Computed values

Bi2Cu2HfO4Se2 in I4/mmm, No. 139
functional: DFT-HSE06
theoretical lowest direct bandgap: 1.58 eV
theoretical band gap including spin-orbit coupling: 0.87 eV
theoretical min. direct gap (incl. SOC): 1.09 eV

neltnerite (CaMn6SiO12)
functional: DFT-HSE06
theoretical lowest direct bandgap: 2.31 eV

K2Cd2SnTe4 (potassium cadmium tin telluride) in C2/m, No. 12
functional: r2SCAN+rVV10
theoretical lowest direct bandgap: 1.38 eV
theoretical band gap including spin-orbit coupling: 1.10 eV

BaCu4Se3 (barium copper selenide) in Cmcm, No. 63
functional: DFT-HSE06
theoretical lowest direct bandgap: 0.88 eV
theoretical band gap including spin-orbit coupling: 0.67 eV
theoretical min. direct gap (incl. SOC): 0.86 eV

SrAgVTe3 (strontium silver vanadium telluride) in P2_1/m, No. 11
functional: DFT-HSE06
theoretical lowest direct bandgap: 0.75 eV

CaPb2IrO6 (calcium lead iridium oxide) in P2_1/c, No. 14
functional: DFT-HSE06
theoretical lowest direct bandgap: 0.89 eV

Ba3Sc2H2O5 in I4/mmm, No. 139
functional: DFT-r2SCAN
theoretical lowest direct bandgap: 4.20 eV

Rb2NpCl8 (rubidium neptunium chloride) in P-1, No. 2
functional: DFT-HSE06
theoretical lowest direct bandgap: 3.57 eV

Rb2HgTiS4 (rubidium mercury titanium sulfide) in Fddd, No. 70
functional: DFT-HSE06
theoretical lowest direct bandgap: 3.07 eV
theoretical band gap including spin-orbit coupling: 3.03 eV
theoretical min. direct gap (incl. SOC): 3.07 eV

Mg2SiO4 (magnesium orthosilicate) in P-3m1, No. 164
functional: DFT-HSE06
theoretical lowest direct bandgap: 6.67 eV
theoretical band gap including spin-orbit coupling: 6.67 eV
expt.: Mg2SiO4 (Pnma): optical gap 8.4 eV (optical absorption and reflectivity); Mg2SiO4 (forsterite, olivine, Pnma): band gap 8.8 eV (approximate)

NaInWF6 (sodium indium tungsten fluoride) in P-31c, No. 163
functional: r2SCAN+U
theoretical lowest direct bandgap: 2.04 eV
theoretical band gap including spin-orbit coupling: 2.03 eV

Hg2CdO2(SeO4) in P-1, No. 2
functional: DFT-HSE06
theoretical lowest direct bandgap: 2.75 eV
theoretical band gap including spin-orbit coupling: 2.69 eV
theoretical min. direct gap (incl. SOC): 2.76 eV

PbInSeI in R3m
functional: DFT-HSE06
theoretical lowest direct bandgap: 0.99 eV
theoretical band gap including spin-orbit coupling: 0.44 eV
theoretical min. direct gap (incl. SOC): 0.58 eV

Cs2RbTaTe4 (cesium rubidium tantalum telluride) in I-42m, No. 121
functional: DFT-HSE06
theoretical lowest direct bandgap: 2.11 eV
theoretical band gap including spin-orbit coupling: 1.95 eV
theoretical min. direct gap (incl. SOC): 1.95 eV

VBr2 (vanadium(II) bromide) in R-3m, No. 166
functional: r2SCAN+U+rVV10
theoretical lowest direct bandgap: 3.00 eV

As2OS2 in P-1
functional: r2SCAN+rVV10
theoretical lowest direct bandgap: 1.55 eV